Co3NiSi8 (Pm-3m), uniaxial [001] strain of +1.6% / GFN1-xTB (tight binding) / volume: 14 Å³/atom
GeSi7 (Amm2), (100) plane strained biaxially by -0.5% / Tersoff (force field) / volume: 20 Å³/atom
NbW3S7Se (Pm), -0.75% uniaxial strain along [010] / GFN1-xTB (tight binding) / volume: 17 Å³/atom
AsB2N (R3m) / DFT (PBEsol) / volume: 10 Å³/atom
GeNi4Si3 (Pm), uniaxial [100] strain of +1.5% / SevenNet-0 (machine-learned potential) / volume: 13 Å³/atom
BrCeCl2 (Pm) / DFT (PBEsol) / volume: 26 Å³/atom
Ge3Si (P3m1) / r2SCAN meta-GGA / volume: 22 Å³/atom
GeO4Ti (P63) / DFT (PBE) / volume: 22 Å³/atom
AlAs5Ga5P (P3m1), uniaxial [1-100] strain of +1.5% / SevenNet-0 (machine-learned potential) / volume: 23 Å³/atom
Mo2ReS8Ti (P3m1) / PBE+D3(BJ) / volume: 17 Å³/atom
Ba2LaO6Ta (Pmm2), at p = 4 GPa / DFT (PBEsol) / volume: 17 Å³/atom
BiCa2O6Ta (I4/m) / optB88-vdW / volume: 14 Å³/atom
rhombohedral cesium germanium iodide / PBE+D3 / volume: 43 Å³/atom; vs experiment: volume 42.79 Å³/atom (293 K, diffraction)
CuLiO (I4/mmm) / rigid-ion Morse (force field) / volume: 12 Å³/atom; vs experiment: volume 11.50 Å³/atom (diffraction)
HfN2Ti (Pmmn), (001) plane strained biaxially by -1.5% / PET-OMAD-S (machine-learned potential) / volume: 10 Å³/atom
chalcopyrite AgAlSe2 (I-42d), -4.5% biaxial strain in the (100) plane / PET-OMAD-S+D3(BJ) (machine-learned potential) / volume: 23 Å³/atom; vs experiment: unstrained AgAlSe2 (I-42d): volume 23.83 Å³/atom (diffraction)